{"formula": "ordered Sc₀.₃₇₅Ga₀.₁₂₅Al₀.₅N", "sg": "Cm", "xc": "r²SCAN+rVV10", "remark": "doubtful", "hole mass (harmonic mean over directions) [m_e]": 3.705}
{"formula": "Sc2Ag", "sg": "I4/mmm", "case": "on the lattice of Ti2Ag", "xc": "r2SCAN meta-GGA", "density of states within about 0.2 eV of the Fermi level [states/eV per atom]": 1.579, "mean Fermi velocity [10⁵ m/s]": 2.633}
{"formula": "Ge₃SbO₄F₃", "sg": "R3", "case": "using the Ge₃PO₄F₃ cell parameters", "xc": "HSE06 hybrid DFT", "computed smallest direct gap [eV]": 3.916}
{"formula": "Li2Ta2Se3S", "sg": "P3m1", "xc": "optB88-vdW", "mean electron mass [electron masses]": 0.46}
{"formula": "ordered Ga₀.₂₅Sc₀.₇₅N", "sg": "Imm2", "xc": "DFT (PBEsol)", "computed smallest direct gap [eV]": 1.303}
{"formula": "PdMn", "sg": "P4/mmm", "xc": "SevenNet-0 (machine-learned potential)", "remark": "not the ground state", "volume [Å³ per atom]": 15.3, "lab value": "volume 14.84 Å³/atom (diffraction)"}
{"formula": "Co₃Sr₂O₃S₂", "sg": "Pbam", "xc": "PET-OMat-S (machine-learned potential)", "remark": "not the ground state", "volume [Å³ per atom]": 15.0}
{"formula": "LuSe₂", "sg": "C2/m", "xc": "PET-MAD-S 1.6 (machine-learned potential)", "volume [Å³ per atom]": 26.6}
{"formula": "NiWSb2", "sg": "P63/mmc", "xc": "HSE06 hybrid DFT", "computed band gap [eV]": 0.00}
{"formula": "Ti2GaC MAX phase", "sg": "P63/mmc", "xc": "DFT (PBEsol)", "volume [Å³ per atom]": 13.4}
{"formula": "I3F", "sg": "Cmc21", "xc": "r²SCAN+D3(BJ)", "energy of formation [eV per atom]": -0.70}
{"formula": "InCdLiTe₂Se", "sg": "Cm", "xc": "r2SCAN meta-GGA", "computed band gap [eV]": 1.61}
{"formula": "Cu₄PdCa₅", "sg": "P4/mmm", "xc": "DFT (PBEsol)", "energy of formation [eV per atom]": -0.12}
{"formula": "NbWSi₄C₆", "sg": "P3m1", "xc": "PBEsol+DMFT", "largest lasting moment of a d shell in the paramagnet [μB]": 0.156, "largest instantaneous moment of a d shell [μB]": 1.629, "mass enhancement of the quasiparticles": 1.045}
{"formula": "Ga₄AgCuNi₆", "sg": "I4/mmm", "xc": "DFT (PBEsol)", "bulk modulus [GPa]": 174}
{"formula": "TiRu2Ni3Al4", "sg": "P4mm", "xc": "DFT-LDA", "density of states within about 0.2 eV of the Fermi level [states/eV per atom]": 0.481}
{"formula": "Sn4SeS5Te2", "sg": "P1", "case": "on the lattice of Pt4SeS5Te2", "xc": "r²SCAN+D3(BJ)", "mean distance to the nearest neighbour [Å]": 2.575, "mean distance from the Sn site to its 6 nearest neighbours [Å]": 2.611}
{"formula": "ordered Ge₀.₄Si₀.₆", "sg": "Imma", "xc": "r2SCAN meta-GGA", "computed band gap [eV]": 0.59}
{"formula": "WC-type zirconium monotelluride", "xc": "HSE06 hybrid DFT", "density of states within about 0.2 eV of the Fermi level [states/eV per atom]": 0.093}
{"formula": "Ag₆AsPTe₈", "sg": "Pm", "xc": "DFT-LDA", "remark": "doubtful: it includes the strain energy of another functional's geometry", "energy of formation [eV per atom]": 0.20}
{"formula": "Al₂Co₄NiCr", "sg": "R-3m", "xc": "r²SCAN+rVV10", "remark": "doubtful: it includes the strain energy of another functional's geometry", "energy of formation [eV per atom]": -0.20}
{"formula": "ordered GaP₀.₇₅Sb₀.₂₅", "sg": "I-42m", "xc": "DFT (PBEsol)", "energy of formation [eV per atom]": -0.30}
{"formula": "ZrSSe", "sg": "P6₃mc", "case": "using the SnSSe cell parameters", "xc": "r2SCAN meta-GGA", "mean electron mass [electron masses]": 0.72}
{"formula": "AlZnAg₂Sc₄", "sg": "R-3m", "xc": "DFT (PBEsol)", "elastic constant C33 [GPa]": 170.4, "elastic constant C44 [GPa]": 30.81, "Poisson's ratio (Hill average)": 0.325, "longitudinal speed of sound in a polycrystal [km/s]": 5.013, "transverse speed of sound in a polycrystal [km/s]": 2.551, "elastic Debye temperature [K]": 318.6}